Computed values

r2SCAN+D3(BJ) gives phosphorus-site arsenic (AsP) (next to 2 Al, 1 Ga and 1 P) in GaAlP$_{2}$ (C2/m) (1 out of 16) (remark: doubtful: it includes the strain energy of another functional's geometry) a substitution energy E$_{sub}$ of 0.26 eV. SCAN+rVV10 gives the (110) surface of RuPtNi2Al4 (P4mm) (10.6 Å film) an electronic DOS in a window of about ±0.2 eV centered on the Fermi energy of 0.396 states/eV per atom. DFT (PBEsol) predicts that Fr$_{2}$BiF$_{6}$ (P-3m1) has a V/N of 21.3 Å³ per atom. rev-vdW-DF2 gives Ca$_{2}$AgAuAs$_{2}$ (P-6m2) (remark: doubtful: it includes the strain energy of another functional's geometry) an E$_{f}$ of -0.82 eV/atom. DFT (r2SCAN) gives Au$_{8}$CdInSb$_{6}$ (Immm) an electronic DOS in a window of about ±0.4 eV centered on the Fermi energy of 0.429 states/eV per atom and an Au$_{4}$InSb$_{3}$–Au$_{4}$CdSb$_{3}$ mixing energy (Cmmm endmembers as reference) of -1.086 meV/atom. hybrid DFT (HSE06) gives chlorine-site oxygen (OCl) (site 2 of 2) in Rb$_{4}$AuICl$_{2}$ (P2/m) (1 out of 8) a theoretical widest DOS gap near the Fermi level E$_{F}$ of 2.383 eV, a theoretical gap between the highest occupied and lowest unoccupied levels of 2.383 eV and a net spin magnetization integrated over the cell of 1 μ_B. DFT (r2SCAN) predicts that the (10-10) surface of Sc3RhAl3Si2 (P-62m) (17.1 Å film) has a surface formation energy of 1.54 J m-2. hybrid DFT (HSE06) predicts that MnCu3Al6 (P3m1) has an electronic DOS in a window of about ±0.4 eV centered on the Fermi energy of 0.248 states/eV per atom, a spin polarisation in the vicinity of the Fermi level of -16.34 % and a maximum local spin moment of 3.417 μ_B. DFT (r2SCAN) predicts that aluminum-site lead (PbAl) in Al$_{2}$C (P-3m1) (1 out of 18) has an a-axis length of 3.104 Å, a unit-cell parameter c of 4.554 Å, a doped-site bond distance d$_{avg}$, averaged over the 3 nearest neighbours of 2.337 Å and an atomic volume change ΔΩ/Ω$_{0}$ of 3.402 %. DFT (r2SCAN) predicts that SrBi$_{2}$Al$_{2}$O$_{7}$ (R32) has an a-axis length of 5.433 Å and a unit-cell parameter c of 23.37 Å. PET-OMAD-S (machine-learned potential) predicts that phosphorus-site tellurium (TeP) in BaPt$_{2}$P (I4$_{1}$/amd) (1 out of 8) has a substitution energy E$_{sub}$ of 0.78 eV. MACE-MPA-0+D3(BJ) (machine-learned potential) gives the neutral yttrium vacancy (VY) in yttrium fluoroselenide (YSeF) (Pnma) (24-atom supercell, elemental reference states) (remark: doubtful: the cell, or its vacuum, may be too small for this result) an E$_{f}$ of 6.27 eV. DFT (r2SCAN) gives the (100) surface of Pd8AgTe2 (C2/m) (13.8 Å film) a work function of 4.72 eV. DFT-LDA predicts that the (110) surface of CrNiN2 (I-42d) (4.5 Å film) (remark: doubtful: it includes the strain energy of another functional's geometry) has a surface formation energy of 1.97 J m-2. PET-OMAD-S (machine-learned potential) gives HfTa$_{6}$Mo$_{2}$ (C2/m) an E$_{f}$ of -0.08 eV/atom. PBEsol+DMFT predicts that Ti$_{3}$FeCo$_{2}$ (P4/mmm) has a maximum PM-phase persistent d-shell moment of 0.461 μ_B, a largest instantaneous d-shell magnetic moment of 1.714 μ_B and a quasiparticle mass renormalisation of 1.633. hybrid DFT (HSE06) predicts that V$_{3}$W$_{3}$Mo (P-1) has an electronic DOS in a window of about ±0.4 eV centered on the Fermi energy of 0.611 states/eV per atom. DFT (r2SCAN) gives Cd$_{2}$ZnS$_{2}$Te (P3m1) an E$_{f}$ of -0.66 eV/atom. DFT (r2SCAN) predicts that Sn substituting for Al (10-fold site) in NiAl5 (I4/mcm) (1 in 40) has an electronic DOS in a window of about ±0.4 eV centered on the Fermi energy of 0.268 states/eV per atom. HISS gives KInS(001) (Cmcm) (film thickness 9.0 Å) an ionization potential of 4.15 eV. DFT-LDA gives Ir substituting for Co (next to 8 Fe and 4 Pt) in Fe6Co3Pt4Ni3 (Cmmm) (1 in 6) (remark: doubtful: it includes the strain energy of another functional's geometry) a substitution energy E$_{sub}$ of 0.06 eV. hybrid DFT (HSE06) gives Zn substituting for Tl (9-fold site) in GdTl9Te6 (I4/m) (1 in 18) a theoretical widest DOS gap near the Fermi level E$_{F}$ of 0.331 eV and a theoretical gap between the highest occupied and lowest unoccupied levels of 0.000 eV. DFT (PBEsol) gives aluminum-site tin (SnAl) (site 7 of 8) in Al$_{8}$PAs$_{3}$Sb$_{4}$ (Pm) (1 out of 16) a substitution energy E$_{sub}$ of 1.09 eV. hybrid DFT (HSE06) predicts that Rh$_{5}$PtAl$_{6}$ (C2/m) has an electronic DOS in a window of about ±0.4 eV centered on the Fermi energy of 0.238 states/eV per atom. DFT-LDA predicts that TiMo$_{3}$Ge$_{7}$Si (Pm) has an electronic DOS in a window of about ±0.4 eV centered on the Fermi energy of 0.403 states/eV per atom. hybrid DFT (HSE06) gives the (001) surface of YAgS2 (C2/m) (12.2 Å film) an ionization potential of 5.94 eV. Measurements on unstrained GeSb2Te4 (21-layer polytype, R-3m) find a = 4.252, c = 41.13 Å (powder, X-ray diffraction). DFT (PBEsol) gives GST124 (GeSb$_{2}$Te$_{4}$) (R-3m) ((0001) biaxial strain ε$_{∥}$ = +1.5%, ordered-cell indexing) an a-axis length of 4.309 Å and a unit-cell parameter c of 38.10 Å. hybrid DFT (HSE06) predicts that a (110)-oriented surface of lanthanum(III) selenide (La$_{2}$Se$_{3}$) (P2$_{1}$/m) (film thickness 11.3 Å) has an average nearest-neighbor distance of 2.905 Å, a height difference between the highest and lowest nuclei in the film of 10.64 Å and a shortest interatomic distance of 2.844 Å. HSE12s predicts that CaCoNi$_{2}$Ga$_{4}$(11-20) (R-3m) (film thickness 10.0 Å) has a theoretical bandgap of 0.00 eV. HSE12s predicts that BaIrPdO$_{6}$(11-20) (P312) (film thickness 7.8 Å) (remark: doubtful: this k-mesh is coarse for a metal) has an E$_{vac}$ − E$_{CBM}$ of 5.45 eV. DFT (PBEsol) predicts that La2YMn4Sn4 (No. 71) (remark: not the ground state) has an electronic DOS in a window of about ±0.4 eV centered on the Fermi energy of 1.010 states/eV per atom, a spin polarisation in the vicinity of the Fermi level of -40.79 %, a largest normal-mode wavenumber at the simulation cell's Brillouin-zone center of 218.0 cm-1, a maximum local spin moment of 3.316 μ_B and a La$_{3}$Mn$_{4}$Sn$_{4}$–Y$_{3}$Mn$_{4}$Sn$_{4}$ mixing energy (Immm endmembers as reference) of 3.530 meV/atom. r2SCAN+rVV10 gives the (11-20) surface of CoNiAl6 (R3m) (4.1 Å film) a work function of 4.22 eV.